Calculated properties

Calculations on CaHfTeO₆ in P312, No. 149 with hybrid DFT (HSE06) yield a theoretical bandgap energy of 4.65 eV.

With DD-r²SCANH with spin-orbit coupling, we obtain for Li2CeCl6 in P42/mnm a theoretical bandgap energy of 3.85 eV.

Calculations on carbon dioxide (CO₂) in R3̄c, No. 167 with DD-RSH-CAM yield a theoretical bandgap energy of 12.23 eV.

With hybrid DFT (HSE06), we obtain for HfTi₂O₆ in I4₁/amd, No. 141 a theoretical bandgap energy of 3.72 eV.

When TaSbO4 (phase not stated) is measured, the band gap is 3.7 eV (powder). Calculations on TaSbO₄ in P1̄, No. 2 with hybrid DFT (HSE06) yield a theoretical bandgap energy of 3.79 eV.

Calculations on As₁₅Te₂S₁₆Br₁₅ in P1, No. 1 with HSE06+D3 yield a theoretical bandgap energy of 1.17 eV.

With DD-RSH-CAM with spin-orbit coupling, we obtain for Al₄SbSiTe₃ in C2/m, No. 12 a theoretical bandgap energy of 1.39 eV.

With r²SCANh, we obtain for Ca3Ga3TaSi2O14 in P321 a theoretical bandgap energy of 5.71 eV.

With hybrid DFT (HSE06), we obtain for LiGa₃Al₂Te₂Se₆ in C2, No. 5 a theoretical bandgap energy of 1.89 eV.

With DFT (r2SCAN), we obtain for langasite (La₃Ga₅SiO₁₄) in P3, No. 143 a theoretical bandgap energy of 4.48 eV.

With DD-r²SCANH with spin-orbit coupling, we obtain for RbAg2VSe3S in P1 a theoretical bandgap energy of 1.90 eV.

With hybrid DFT (HSE06), we obtain for LiTlBa₂Te₃ in Cmce, No. 64 a theoretical bandgap energy of 1.50 eV.

Calculations on LiPtRhO₄ in Imma, No. 74 with DD-RSH-CAM with spin-orbit coupling yield a theoretical bandgap energy of 3.89 eV.

With r²SCAN+rVV10, we obtain for Al₇As₅S₃ in Pmc2₁, No. 26 a theoretical bandgap energy of 2.52 eV.

Calculations on Cd₂ZnTe₂Se in Cmc2₁, No. 36 with hybrid DFT (HSE06) yield a theoretical bandgap energy of 1.75 eV.

Calculations on InAl3N4 in Pmn21 with DFT (r2SCAN) yield a theoretical bandgap energy of 3.16 eV.

With DFT (r2SCAN), we obtain for Zr32Au14C16PS in P21/m a theoretical bandgap energy of 0.00 eV.

Measurements on Lu2Si2O7 (C2/m) find an optical gap of 7.15 eV (10 K, exciton peak in synchrotron VUV luminescence excitation). Calculations on lutetium pyrosilicate (Lu₂Si₂O₇) in P4₃2₁2, No. 96 with hybrid DFT (HSE06) yield a theoretical bandgap energy of 7.03 eV.

With DFT (r2SCAN), we obtain for Hg₂Zn₃₃IrTe₃₆ in Pmm2, No. 25 a theoretical bandgap energy of 0.40 eV.

Calculations on In(HF)(HF₂)F₂ in P1̄, No. 2 with G0W0 with spin-orbit coupling yield a theoretical bandgap energy of 9.83 eV.

With DFT (r2SCAN), we obtain for Pb3Ru3O10 in I-4m2 a theoretical bandgap energy of 0.00 eV.

Calculations on Ag₂SiS₃ in C2/m, No. 12 with hybrid DFT (HSE06) yield a theoretical bandgap energy of 2.46 eV.

Calculations on stannite CuZn₂InS₄ in I4̄2m, No. 121 with hybrid DFT (HSE06) yield a theoretical bandgap energy of 2.06 eV.

With G0W0 with spin-orbit coupling, we obtain for Sr16PdSn7O32 in P2/m a theoretical bandgap energy of 3.85 eV.

Measurements on InPO4 (orthorhombic, Cmcm) find a band gap of 4.5 eV. Calculations on InPO4 in Pnma with hybrid DFT (HSE06) yield a theoretical bandgap energy of 5.17 eV.

In the lab, Ta2O5 (Amm2) shows a band gap of 4.0 eV (powder, diffuse reflectance). With hybrid DFT (HSE06), we obtain for Ta2O5 in Cm a theoretical bandgap energy of 3.86 eV.

With HSE06+D3, we obtain for YBi₃O₆ in R3m, No. 160 a theoretical bandgap energy of 2.26 eV.

Experiment gives Co2O3 (phase not stated) a band gap of 1.8 eV (approximate value). With r²SCAN+U+rVV10, we obtain for cobalt(III) oxide (Co₂O₃) in Cm, No. 8 a theoretical bandgap energy of 0.36 eV.

Calculations on sodium tetratitanate (Na₂Ti₄O₉) in C2/m, No. 12 with DFT (r2SCAN) yield a theoretical bandgap energy of 3.31 eV.

Calculations on PtScTe in P3̄m1, No. 164 with DFT (r2SCAN) yield a theoretical bandgap energy of 0.00 eV.

With hybrid DFT (HSE06), we obtain for In2SeS in P63mc a theoretical bandgap energy of 1.43 eV.

With DD-RSH-CAM with spin-orbit coupling, we obtain for Be₅Al₆Ge₅As₁₆ in P4̄, No. 81 a theoretical bandgap energy of 0.88 eV.